Compound	Symmetry	Case	Method	Remark	net magnetization [μB per atom]	experiment
orthorhombic ordered MnAl₀.₅In₁.₅	Fmmm	-	DFT-HSE06	-	1.25	-
orthorhombic Br₃ClV	Pmn2₁	at 3 GPa	rVV10	-	0.20	-
trigonal MoS₂Se₂V	P3m1	at 2 GPa	HSE06+D3(BJ)	-	0.17	-
orthorhombic Mn₆Mo₂W	Fmmm	-	r²SCAN+rVV10	doubtful	1.62	-
1T-VSe2	P-3m1	-2% uniaxial strain along [0001]	HSE12s	-	0.47	-
rhombohedral AuCrS₂	R-3m	ε_biax = +2% in the (10-10) plane, all other strains zero	r²SCAN50	-	0.00	-
TiAg	Pmma	-	DFT (LDA)	-	0.21	-
tetragonal Al₂FeRh₃	P4/mmm	ε_[100] = -3%, uniaxial	HISS	-	0.71	-
monoclinic CoNiPt₂	P2/m	ε_biax = +2.4% in the (001) plane, all other strains zero	DFT-r2SCAN	-	0.85	-
beta-titanium(III) bromide	P6₃/mcm	at 2 GPa	DFT (LDA)	-	0.00	-
tetragonal Al₂Co₃V	P4/mmm	-	DFT (LDA)	-	0.30	-
trigonal Se₃TeVW	P3m1	-	PBEsol+SOC	-	0.14	-
VRuPtAu	Pmmm	+3% biaxial strain in the (100) plane	LDA (VWN)	-	0.10	-
trigonal CaI₆MgV	P312	ε_biax = +2% in the (0001) plane, all other strains zero	HSE06+D3	-	0.33	-
cubic AlCoMnPt	F-43m	-	DFT-HSE06	-	1.31	-
NaIrF6	R-3	-	DFT-PBEsol	doubtful: it relaxed to a cell whose proportions differ from the given one's by over 8%	0.25	-
orthorhombic Fe₅Pt	Cmmm	-	DFT (LDA)	-	2.17	-
orthorhombic MgO₃V	Cmcm	+1.6% isotropic strain within the (100) plane	PBEsol+SOC	-	0.20	-
tetragonal InNi₂Sn	P4/mmm	using the PdNi₂Sn cell parameters	DFT-r2SCAN	-	0.00	-
tetragonal Cl₂F₂KV	P4/mmm	-	HSE03	-	0.33	-
tetragonal Ag₂InScTi₂	I4mm	-	optB88-vdW	-	0.26	-
tetragonal CMn₄P	I422	using the Mn₄BC cell parameters	MS-B86bl	-	0.44	-
tetragonal CoTi₂	I4/mmm	at 2 GPa	r²SCAN+SOC	-	0.18	-
rhombohedral Ba₂BiO₆Os	R-3	at 1.5 GPa	AM05	not the ground state	0.30	-
tetragonal CoNi₅	P4/mmm	-	r²SCAN+rVV10	-	0.93	-
η-trimanganese dinitride	-	-	DFT (LDA)	-	0.00	-
rhombohedral CaNi₄O₈	R-3m	-1.5% strain along [0001], no Poisson relaxation	DFT (LDA)	-	0.13	-
AgScMnCl6	P312	-	DFT-r2SCAN	-	0.56	-
GdVO4	I41/amd	-	DFT-PBEsol	-	1.17	-
orthorhombic Fe₃Pd₂Pt	Cmmm	-	DFT-PBEsol	-	1.63	-
rhombohedral O₆Pb₂RuSr	R-3	-	BLYP	-	0.19	-
D019 Fe₃Sn	-	-	PBEsol+SOC	-	1.75	saturation moment per atom = 1.7 μB (single crystal, 2 K, SQUID magnetometry)